Calculated properties

[r2SCAN+rVV10] Th6GdPb4LiCl36 in #143: density = 4.20 g/cm³, energy above competing phases = 81 meV/atom, cohesive energy = 4.38 eV/atom
[r2SCAN+D4] HfPo2 in #164: exfoliation energy = 15.6 meV/Å²
[HSE06 hybrid DFT] Pa3Ho3Ce2O16 in #115 (remark: 4f moments left out): net magnetic moment = 0.00 μB/atom
[the study of a defect (r2SCAN+rVV10, against HSE06's band edges)] CuBS2 in #14, interstitial H atom: formation energy of interstitial H⁺ at the valence-band top = 0.53 eV, defect's formation energy in mid-gap, under the growth that favours it = 0.69 eV
[r2SCAN meta-GGA] Zr15HgBi16O56 in #1: volume = 14.8 Å³/atom
[r2SCAN+rVV10] K2MoO4 in C2/m: formation energy = -2.30 eV/atom; vs measured: formation enthalpy -1498.7 kJ/mol (298 K)
[DFT (PBEsol)] RuSiAsP in #26, (120) facet: surface energy = 1.19 J/m2
[HSE06 hybrid DFT] Sc3CsO5 in #62: theoretical least direct gap = 5.59 eV
[a search for surface states (r2SCAN)] clinoenstatite (MgSiO3) in P21/c (remark: may differ on a face or cut of like energy): theoretical part of the gap that surface states fill = 0.79 eV, theoretical reach of filled surface states into the gap = 0.73 eV, theoretical reach of empty surface states into the gap = 0.06 eV
[OFR2] GaFe in #123: density = 8.23 g/cm³, states at Fermi level = 0.21 per eV per atom
[r2SCAN+rVV10, against HSE06's band edges] wurtzite MgTe in #186, Sb-on-Te substitution: defect's donor level, below the conduction-band bottom = 2.77 eV, dopant acceptor level above the valence-band top = 1.15 eV, defect's deepest level, from the nearer band edge = 1.15 eV
[the study of a defect (r2SCAN+rVV10, against HSE06's band edges)] Zn4GeTe5 in #156, interstitial H atom: defect's formation energy in mid-gap, under the growth that favours it = 1.59 eV
[DFT (PBEsol)] Rh2YSr in #59: net magnetic moment = 0.00 μB/atom
[r2SCAN meta-GGA] Gd4Cu2O in I4/mmm, (100) surface: work function = 2.86 eV
[r2SCAN meta-GGA] W7Ti2CsSi18N36 in #187: formation energy = -1.14 eV/atom
[r2SCAN+U] Ba7ZnFe8As16O44 in Pm: volume = 16.1 Å³/atom
[r2SCAN+rVV10] Sm4Sr5K3AsS11 in #51: volume = 26.7 Å³/atom
[r2SCAN meta-GGA] AlGa4Mn in #140, (110) facet: adsorption energy of whole N2 in r2SCAN = -0.20 eV
[r2SCAN+rVV10] YSc3Se6 in R3: volume = 25.1 Å³/atom
[r2SCAN meta-GGA] NiTa2O6 in P42/mnm, (110) surface: adsorption energy of whole CH4 in r2SCAN = -0.33 eV
[band alignment in G0W0 (on r2SCAN's bands)] ordered Mg0.5Zn0.5O in #65, (110) facet: ionisation energy by G0W0 = 8.10 eV, electron affinity by G0W0 at the most stable face = 3.45 eV
[a hybrid's calculation of manganese's light (HSE06 ΔSCF on r2SCAN+U's structure, scaled to measurement)] AlCaNaTeO6 in #4, ion: Mn2+, site: Ca: energy of Mn²⁺'s emission = 2.21 eV
[r2SCAN+rVV10] SnHg7P4Br6 in #198: volume = 27.4 Å³/atom; vs measured: volume 27.06 Å³/atom (diffraction)
[r2SCAN meta-GGA] GaCsTe2 in #15: shear modulus = 5 GPa, Young's modulus = 14 GPa